First-principles data

Task: estimate the HSE06 result for Bi(OH)2F (space group P21/m).
Answer: V/N 11 A^3/atom

Task: estimate the r2SCAN+D4 result for Pt<sub>2</sub>Xe<sub>3</sub>F<sub>14</sub> (space group No. 2).
Answer: V/N 19 A^3/atom

Task: estimate the r2SCAN result for MnAs<sub>8</sub>Te (space group No. 7).
Answer: V/N 26 A^3/atom

Q: What does r2SCAN give for GdBeB (space group No. 194)?
A: The V/N is 15 A^3/atom.

Task: estimate the r2SCAN result for CsS3I (space group R3m).
Answer: V/N 34 A^3/atom

Task: estimate the r2SCAN result for ZnCo2Se4 (space group P-3m1).
Answer: V/N 20 A^3/atom

Q: What does r2SCAN give for Ba<sub>5</sub>Nb<sub>2</sub>O<sub>9</sub>(O<sub>2</sub>) (space group No. 12)?
A: The V/N is 16 A^3/atom.

Task: estimate the r2SCAN+U result for KNaCoO3 (space group P21).
Answer: V/N 16 A^3/atom

Task: estimate the HSE06 result for Cu<sub>4</sub>SiP<sub>8</sub> (space group No. 88).
Answer: V/N 16 A^3/atom

Q: What does PBE give for YMgAl (space group No. 74)?
A: The V/N is 23 A^3/atom.

Q: What does r2SCAN give for Pd<sub>6</sub>As<sub>2</sub>Se<sub>11</sub> (space group No. 1)?
A: The V/N is 26 A^3/atom.

Task: estimate the r2SCAN result for ReCo<sub>2</sub>Be<sub>20</sub> (space group No. 227).
Answer: V/N 9 A^3/atom

Task: estimate the r2SCAN result for KPbBi (space group No. 44).
Answer: V/N 36 A^3/atom

Task: estimate the r2SCAN result for thallium(I) hexafluoroarsenate (space group No. 166).
Answer: V/N 16 A^3/atom

Q: What does r2SCAN give for Li<sub>4</sub>NiCo<sub>3</sub>O<sub>8</sub> (space group No. 166)?
A: The V/N is 8 A^3/atom.

Q: What does r2SCAN+U give for Mg<sub>3</sub>V<sub>2</sub>O<sub>5</sub> (space group No. 3)?
A: The V/N is 10 A^3/atom.

Q: What does r2SCAN give for Li<sub>2</sub>MoNF<sub>5</sub> (space group No. 1)?
A: The V/N is 13 A^3/atom.

Q: What does r2SCAN+rVV10 give for RaAg<sub>2</sub>SnTe<sub>4</sub> (space group No. 20)?
A: The V/N is 35 A^3/atom.

Q: What does r2SCAN give for Y2Be2O5 (space group P-1)?
A: The V/N is 12 A^3/atom.

Q: What does r2SCAN give for V<sub>3</sub>FeB<sub>2</sub> (space group No. 25)?
A: The V/N is 10 A^3/atom.

Q: What does PBE give for DyMg3 (space group Fm-3m)?
A: The V/N is 24 A^3/atom.
In the lab, DyMg3 (Fm-3m) shows a volume of 24.27 Å³/atom (diffraction).

Q: What does r2SCAN+rVV10 give for Na<sub>3</sub>Al<sub>2</sub>Sn<sub>2</sub>Bi (space group No. 63)?
A: The V/N is 27 A^3/atom.

Task: estimate the r2SCAN result for TiTaN (space group P31m).
Answer: V/N 13 A^3/atom

Q: What does r2SCAN give for Cs<sub>3</sub>AuPb<sub>5</sub> (space group No. 194)?
A: The V/N is 52 A^3/atom.

Q: What does r2SCAN give for La<sub>2</sub>Pd<sub>3</sub>P<sub>4</sub> (space group No. 115)?
A: The V/N is 19 A^3/atom.

Q: What does r2SCAN give for Cs<sub>2</sub>CuAuI<sub>6</sub> (space group No. 139)?
A: The V/N is 41 A^3/atom.

Task: estimate the r2SCAN+U result for tapiolite ferrous tantalate.
Answer: V/N 12 A^3/atom
Experiment gives it a volume of 11.52 Å³/atom (diffraction).

Task: estimate the r2SCAN result for Rb<sub>2</sub>InGaH<sub>4</sub> (space group No. 12).
Answer: V/N 22 A^3/atom

Task: estimate the r2SCAN+rVV10 result for AgSe<sub>2</sub>Br<sub>6</sub> (space group No. 2).
Answer: V/N 30 A^3/atom

Task: estimate the r2SCAN result for Hf<sub>3</sub>B<sub>4</sub>As (space group No. 187).
Answer: V/N 12 A^3/atom

Q: What does r2SCAN+rVV10 give for Mg<sub>7</sub>Zr<sub>3</sub>As<sub>4</sub>Se<sub>6</sub> (space group No. 160) (spin-unpolarized)?
A: The V/N is 20 A^3/atom.

Q: What does PBE give for Ti<sub>3</sub>FeBe<sub>3</sub>Si<sub>2</sub> (space group No. 189)?
A: The V/N is 12 A^3/atom.